First-principles data

crystal	space group	case	functional	remark	result	experiment
InAs	-	(001) biaxial strain, ε = -3%	PBE+D3(BJ)	-	volume per atom 27.8 Å3/atom	unstrained InAs (F-43m): volume 27.79 Å³/atom (diffraction)
SrNi₅	P6/mmm	-	PET-OMat-S (machine-learned potential)	-	minimum optical phonon frequency ω_min at the Γ point (imaginary modes negative) 96.74 cm⁻¹	-
YIn₃N₄	R3̄m	-	r2SCAN meta-GGA	-	volume per atom 13.2 Å3/atom	-
YScGaN₃	Imm2	-	r2SCAN meta-GGA	-	E_form -1.35 eV atom⁻¹	-
TiO2-II	Pbcn	-1% uniaxial strain along [010]	DFT (PBEsol)	-	cell parameter a 4.561 Å; b-axis lattice constant 5.443 Å; unit-cell parameter c 4.894 Å; crystallographic density D_x 4.365 g/cm³; mean distance to the closest neighbouring atom 1.871 Å; shortest O–X distance (X in the first shell) 1.871 Å	TiO2 (Pbcn): a = 4.531, b = 5.501, c = 4.906 Å (powder, on the paper's own axes); unstrained TiO2 (srilankite, Pbcn): density 4.37 g/cm³
Li₃Sb	Fm3̄m	same cell size and shape as Li₃Bi	SevenNet-0 (machine-learned potential)	-	shear modulus (VRH average) 8.09 GPa; VRH Young's modulus 21.60 GPa; elastic stiffness c11 23.79 GPa; elastic stiffness c12 20.82 GPa; elastic stiffness c44 20.40 GPa	-
cubic InN	-	-	DFT (PBE)	-	E_form 0.09 eV atom⁻¹	InN (P63mc): formation enthalpy -4.8 kcal/mol (298 K)
TiNb₂N₃	I4/mmm	-	r2SCAN meta-GGA	doubtful: it includes the strain energy of another functional's geometry	E_form -1.43 eV atom⁻¹	-
ZrTiS2Se2	P3m1	-4.5% biaxial strain in the (0001) plane	DFT-LDA	-	calculated E_gap 0.00 eV	-
Mn₂Pt₂GaBi	R3m	ferromagnetic order	DFT (PBE)	-	volume per atom 19.9 Å3/atom	-
D022 VAl₃	-	-	DFT-LDA	-	avg. Fermi velocity v_F 2.118 10⁵ m/s; shear modulus (VRH average) 111.1 GPa; VRH Young's modulus 260.8 GPa; elastic stiffness c11 245.4 GPa; elastic stiffness c12 103.4 GPa; elastic stiffness c13 52.14 GPa	-
TbCo₆Ga₆	Immm	-	DFT (PBE)	-	volume per atom 13.7 Å3/atom	-
Pb₃MgNb₂O₉	P3̄m1	-	SevenNet-l3i5 (machine-learned potential)	without LO-TO splitting	highest optical phonon frequency at Γ 798 cm⁻¹	-
RuB2	Pmmn	-	r2SCAN meta-GGA	without LO-TO splitting	highest optical phonon frequency at Γ 833 cm⁻¹	-
ZrTi₄N₅	I4/m	uniaxial [100] strain of +2.4%, laterally clamped	DFT (PBE)	-	mean distance to the closest neighbouring atom 2.119 Å; shortest Ti–X distance (X in the first shell) 2.087 Å; first-shell Ti bond distance (max.) 2.248 Å	-
In2GaAlO6	Cm	+2.25% uniaxial strain along [010]	PBE+D3	-	calculated E_g^dir 2.104 eV	-
CaZnZr₂O₆	P4/mmm	-	rigid-ion Morse (force field)	-	elastic stiffness c44 58.86 GPa; ν_H 0.278; longitudinal wave velocity of the polycrystalline aggregate 8.267 km s⁻¹; polycrystalline transverse sound velocity 4.582 km s⁻¹; Debye temperature from elastic constants 630.1 K	-
L12 Pt₃Sn	-	pressurized to 6 GPa	DFT (PBEsol)	-	density of states within about 0.2 eV of the Fermi energy 0.296 states/eV per atom; avg. Fermi velocity v_F 3.080 10⁵ m/s	-
LuBiAl₂O₆	Fm3̄m	pressurized to 6 GPa	DFT (PBE)	-	calculated E_g^dir 2.277 eV	-
Ga₃Al₂N₅	R3m	(0001) biaxial strain, ε = +0.75%	BLYP+D3(BJ)	-	conduction-band effective mass 0.23 mₑ	-
Hf₃TiN₄	Cmmm	-	DFT (PBEsol)	-	volume per atom 10.9 Å3/atom	-
NiAg	Pm3̄m	-	DFT (PBE)	-	avg. Fermi velocity v_F 2.151 10⁵ m/s; maximum atom-resolved spin moment 0.257 μ_B; total energy with respect to the Cmmm structure -15.81 meV per atom	-
Na₄Au₂SbAs	Amm2	(100) in-plane biaxial strain of +1.5%, no out-of-plane cell relaxation	DFT (PBE)	doubtful	conduction-band effective mass 0.13 mₑ	-
BeMg₃Hg₃Te₇	R3m	-	SevenNet-0 (machine-learned potential)	-	shear modulus (VRH average) 9.95 GPa; VRH Young's modulus 27.25 GPa; elastic stiffness c11 45.31 GPa; elastic stiffness c12 26.52 GPa; elastic stiffness c13 26.88 GPa; elastic stiffness c33 65.49 GPa	-